First-principles data

When a (100)-oriented Cu2 Si2 Sr1 surface (space group I4/mmm) (6.2 Å slab) is calculated with DFT (PBEsol), the surface energy is 1.3 J/m2.
We ran SOGGA on a (100)-oriented Si2 V1 Zr2 surface (space group P4/mbm) (9.9 Å slab) and found that its electron work function is 3.7 eV.
When a neutral Sb vacancy (site 1 of 6) in Ga6AlAsSb6 (space group R3m) (42-atom cell) is calculated with hybrid DFT (HSE06), the DOS within ~0.4 eV of EF is 0.102 states/eV per atom.
When the V_In^{0} defect (site 1 of 2) in Ag15 Bi1 In4 (space group P4/mmm) (40-atom host supercell, chemical potentials taken from the elemental phases) is calculated with r²SCAN+SOC (remark: doubtful: it includes the strain energy of another functional's geometry), the energy of formation is 0.8 eV.
When the Te_i^{0} defect in Pt1 Se1 Te1 (space group P-3m1) (24 atoms per supercell) is calculated with r²SCAN+D3(BJ), the DOS within ~0.4 eV of EF is 0.323 states/eV per atom.
We ran hybrid DFT (HSE06) on ordered BeSn0.5Si0.5Sb2 (space group I-4) and found that its average electron effective mass is 0.25 m_0.
When the Ba_Sr defect in SrAl4O7 (strontium dialuminate) (space group C2/c) (substituted fraction x = 1/4) is calculated with DFT (r2SCAN), the cell parameter a is 13.10 Å, the b-axis lattice constant is 9.086 Å, the length of lattice vector c is 5.568 Å, the ⟨dNN⟩ (dopant site, 7-fold coordination) is 2.722 Å and the relative variation of the volume per atom is 1.462 %.
When the (10-11) surface of α-quartz GeO2 (space group P3121) (6.9 Å film) is calculated with rigid-ion Morse (force field), the surface energy is 1.6 J/m2.
When the Ru_Ir defect in Ba1 Cu1 Ir1 Rh1 (space group R3m) (substituted fraction x = 1/8) is calculated with DFT (r2SCAN), the cell parameter a is 4.363 Å, the length of lattice vector c is 16.54 Å, the ⟨dNN⟩ (dopant site, 6-fold coordination) is 2.541 Å and the relative variation of the volume per atom is 0.081 %.
We ran hybrid DFT (HSE06) on As3 Sn1 Zn2 (space group Cc) and found that its DOS within ~0.4 eV of EF is 0.345 states/eV per atom.
When Ni4 Pt5 (space group I4/mmm) is calculated with PET-OMat-S (machine-learned potential), the elastic constant C44 is 102.8 GPa, the Poisson's ratio from the Hill-averaged bulk and shear moduli is 0.343, the longitudinal sound speed in the polycrystalline material is 4.400 km s⁻¹, the transverse sound velocity vt of the polycrystalline aggregate is 2.150 km s⁻¹ and the Debye temperature derived from elastic moduli is 300.8 K.
When Al3GaB8 (space group Fmmm) is calculated with DFT (PBEsol), the DOS within ~0.4 eV of EF is 0.133 states/eV per atom and the enthalpy of mixing ΔH_mix from the P6/mmm end members AlB2 and GaB2 is 11.59 meV per atom.
When a (001)-oriented P1 Pd1 Sc1 surface (space group Pnma) (11.2 Å slab) is calculated with DFT (LDA), the computed bandgap energy is 0.0 eV.
When a (100)-oriented Ir1 V9 surface (space group C2/m) (18.0 Å slab) is calculated with HSEsol, the electron work function is 3.9 eV.
We ran MACE-MPA-0 (machine-learned potential) on W4Ru6NiPt (space group P1) and found that its bulk modulus K is 258 GPa.
We ran DFT (r2SCAN) on Mg5Rh4In (space group P4/mmm) and found that its cell parameter a is 3.140 Å, its length of lattice vector c is 16.37 Å, its calculated density is 6.666 g/cc, its mean nearest-neighbor separation is 2.709 Å and its shortest nearest-neighbor distance is 2.635 Å.
When the (100) surface of Zr2AuAg (space group I4/mmm) (6.3 Å film) is calculated with hybrid DFT (HSE06) (remark: doubtful), the DOS within ~0.2 eV of EF is 0.926 states/eV per atom.
We ran GAM on the Hf_Ir defect in A15 Mo3Ir (substituted fraction x = 1/8) (remark: doubtful: it includes the strain energy of another functional's geometry) and found that its energy of substitution is 0.6 eV.
When the (110) surface of LaSb (space group P4/mmm) (11.7 Å film) is calculated with r²SCAN+rVV10, the computed bandgap energy is 0.0 eV. Experiment gives bulk LaSb (NaCl type, Fm-3m) a band gap of 0 eV (a metal, no gap).
When the Pt_Y^{0} defect in Ag2 Pt1 Y1 (space group I4/mmm) (36-atom host supercell, chemical potentials taken from the elemental phases) is calculated with DFT (r2SCAN), the energy of formation is 3.0 eV.
We ran DFT (PBEsol) on Fe3Si (triiron silicide) (space group Fm-3m) and found that its cell parameter a is 5.530 Å, its calculated density is 7.683 g/cc, its mean nearest-neighbor separation is 2.395 Å and its mean separation ⟨d⟩ between silicon and its 8 closest neighbors is 2.395 Å. In experiments on it, a = 5.65 Å (cubic AlFe3-type, powder, 300 K, X-ray diffraction) and the density is 7.191 g/cm³ (single crystal, 293 K).
We ran DFT (r2SCAN) on C3 Ge5 Si4 Sn4 (space group P1) and found that its cell parameter a is 3.797 Å, its b-axis lattice constant is 8.586 Å and its length of lattice vector c is 10.14 Å.
We ran PBEsol+DMFT on Pt1 S7 Sn2 Te1 V1 (space group Cm) and found that its computed bandgap energy is 0.0 eV.
We ran DFT (r2SCAN) on O2 Sc5 (space group C2/c) and found that its cell parameter a is 14.26 Å, its b-axis lattice constant is 5.536 Å, its length of lattice vector c is 6.127 Å and its lattice angle β of the conventional cell is 104.5 °.
We ran DFT (r2SCAN) on a (11-20)-oriented S1 Se2 Sr3 surface (space group P-3m1) (10.8 Å slab) and found that its ionization energy is 4.2 eV.
When ordered Nb2W0.5Mo2.5 (space group P4/mmm) is calculated with SevenNet-0 (machine-learned potential), the arithmetic mean of the Voigt and Reuss shear moduli is 30.70 GPa, the VRH Young's modulus is 88.13 GPa, the elastic constant C11 is 283.0 GPa, the elastic constant C12 is 206.6 GPa, the elastic constant C13 is 196.9 GPa and the elastic constant C33 is 276.2 GPa.
When the (10-10) surface of PtCu4Ga (space group P-3m1) (14.4 Å film) is calculated with SevenNet-l3i5 (machine-learned potential), the surface energy is 1.0 J/m2.
We ran SevenNet-l3i5 (machine-learned potential) on the S_B defect in B2 C1 Rh2 Th1 (space group I4/mmm) (substituted fraction x = 1/10) and found that its energy of substitution is 1.0 eV.
When Zr5TaRu8Ga2 (space group P2/m) is calculated with DFT (r2SCAN), the volume is 16 Å^3/atom.
When O7 P1 V3 (space group R3m) is calculated with SevenNet-l3i5 (machine-learned potential), the lowest zone-center optical phonon frequency (negative if imaginary) is -66.77 cm-1.
When V substituting for Cr in Ti2CrCN2 (space group I4mm) (20% V) is calculated with DFT (r2SCAN) (remark: not the ground state; doubtful), the DOS within ~0.4 eV of EF is 0.287 states/eV per atom, the near-EF spin polarization is -12.20 %, the net spin magnetic moment per cell is 7.155 Bohr magnetons and the highest spin magnetic moment among all atomic sites is 2.328 Bohr magnetons.
We ran WC on the Hg_B defect in B2 Ba1 O6 V1 (space group R-3) (substituted fraction x = 1/8) and found that its computed largest spacing between adjacent energy levels near the Fermi level is 1.388 eV and its computed energy gap between occupied and unoccupied states is 0.000 eV.